Calculated properties

γ-CoV2O6 (space group P-1) / PBE+U / largest spin moment on one atom: 2.700 μB [measured: CoV2O6 (C2/m): ordered moment 4.77 μB (for Co, 4 K, neutron powder diffraction)]
trigonal In₂NP (space group P3̄m1) / rev-vdW-DF2 / density of states within about 0.2 eV of the Fermi level: 0.404 states/eV per atom / mean Fermi velocity: 6.651 10⁵ m/s
rhombohedral Zr₃Si₃N₈ (space group R3) / HSE06 / theoretical band gap: 3.7 eV
C15 CsBi₂ / PBEsol / volume: 37 Å³ per atom
monoclinic PtNiGeSi (space group Pm) / PET-OMat-S (machine-learned potential) / bulk modulus: 147 GPa
orthorhombic TaAl₃ (space group Cmmm) / LAK / volume: 16 Å³ per atom [measured: TaAl3 (I4/mmm): volume 15.75 Å³/atom (293 K, diffraction)]
AlPO4 (space group Pnma) / r²SCAN / density: 3.430 g/cm³ / mean distance to the nearest neighbour: 1.572 Å / lattice constant a: 8.388 Å / lattice constant b: 6.133 Å / lattice constant c: 4.590 Å / mean distance from the Al site to its 6 nearest neighbours: 1.932 Å [measured: AlPO4 (berlinite, P3121): density 2.62 g/cm³ (calculated from X-ray cell)]
tetragonal W₂Nb₂C₃ (space group I4/mmm) / PBEsol / volume: 12 Å³ per atom
rhombohedral K₂TaNbO₆ (space group R3m) / RPBE / volume: 14 Å³ per atom
tetragonal AlGa₂P₂As (space group I4̄m2) / PET-OMAD-S (machine-learned potential) / bulk modulus: 75 GPa
rhombohedral IrCu (space group R3̄m) / revPBE / theoretical band gap: 0.0 eV
CsCl-type CsAu (space group Pm-3m), +2.4% uniaxial strain along [001] / SevenNet-l3i5+D3(BJ) (machine-learned potential) / lowest optical phonon at the zone centre (negative if imaginary): 57.79 cm⁻¹
tetragonal KAgTe (space group P4/nmm), +1% uniaxial strain parallel to [100] / PBEsol / volume: 29 Å³ per atom
tetragonal La₂MnAlO₆ (space group P4/mmm), at p = 10 GPa / MS2 (remark: doubtful: the run may have ended in a false, metastable or unconverged electronic or spin state) / net magnetic moment: 0.2 μB per atom
GeSSe (space group C2) / LDA (remark: doubtful) / density of states within about 0.4 eV of the Fermi level: 0.276 states/eV per atom
Y2O2Se (space group I4/mmm) / HSE06@PBE / theoretical smallest direct gap: 3.612 eV
AuCu3-type YIn₃ (space group Pm3̄m) / PW91 / theoretical band gap: 0.0 eV [measured: band gap 0 eV (a metal, no gap)]
pyrite-type CdSe₂ / PBE / volume: 26 Å³ per atom
cubic Ni₃Al (space group Fm3̄m) / PBEsol (remark: doubtful) / density of states within about 0.2 eV of the Fermi level: 0.759 states/eV per atom
rock-salt VC (space group Fm3̄m) / r²SCAN / density: 5.857 g/cm³ / mean distance to the nearest neighbour: 2.074 Å / lattice constant a: 4.148 Å / mean distance from the C site to its 6 nearest neighbours: 2.074 Å [measured: density 5.8 g/cm³ (given as specific gravity), a = 4.16 Å]
rhombohedral Hf₃ZrMoWN₆ (space group R3), biaxially strained by +2.4% in the (0001) plane, cell otherwise fixed / MACE-MPA-0 (machine-learned potential) / energy relative to the unstrained cell: 20.60 meV/atom / mean in-plane stress, positive in tension: 11.13 GPa
trigonal PbZnS₂ (space group P3m1) / rev-vdW-DF2 / volume: 23 Å³ per atom
Na2NiCl4 (space group I41/amd), +4.5% biaxial strain in the (001) plane, other dimensions held / PBEsol / largest spin moment on one atom: 1.445 μB / energy relative to the unstrained cell: 17.15 meV/atom / mean in-plane stress, positive in tension: 2.317 GPa
CaHgP (space group P-62m) / PBEsol / volume: 22 Å³ per atom
alpha-cristobalite GeO₂ / HSEsol / theoretical smallest direct gap: 5.259 eV [measured: GeO2 (rutile, P42/mnm): band gap 4.68 eV (10 K, optical absorption)]
orthorhombic La₂Ti₂O₇ (space group Cmc2₁), -2.4% uniaxial strain parallel to [010] / WC / mean electron effective mass: 1.36 electron masses
orthorhombic BaV₂Ta₂O₉ (space group Cmc2₁) / r²SCAN / largest spin moment on one atom: 1.900 μB
orthorhombic ZnGeN2 (space group Pna21) / PBE (remark: without LO-TO splitting) / highest zone-center phonon frequency: 737 cm⁻¹ [measured: highest zone-centre phonon 785.9 cm⁻¹ (single crystal, polarized micro-Raman)]
AgCoO2 (space group R-3m), +0.75% uniaxial strain along [0001] / HSE06 / theoretical smallest direct gap: 3.371 eV
orthorhombic W₂O₅ (space group Cmmm) / r²SCAN / density of states within about 0.4 eV of the Fermi level: 0.266 states/eV per atom
GeSiO4 (space group I41md), +2.25% uniaxial strain along [001] / PET-OMat-S (machine-learned potential) / energy relative to the unstrained cell: 6.161 meV/atom / uniaxial stress, positive in tension: 9.771 GPa
orthorhombic TaNbO₄ (space group Cmmm) / PBEsol / bulk modulus: 260 GPa